{"compound": "hexagonal Na3Sb", "space_group": "#194", "system": "(11-20) plane strained biaxially by +1.2%", "lab value": "unstrained Na3Sb (P63/mmc): volume = 29.48 Å³/atom (diffraction)", "method": "SevenNet-l3i5 (machine-learned potential)", "V/N [Å³/atom]": 30.4}
{"compound": "rhombohedral Sb2Se3", "lab value": "Sb2Se3 (Pnma): volume = 27.09 Å³/atom (diffraction)", "method": "PBE+D2", "V/N [Å³/atom]": 26.9}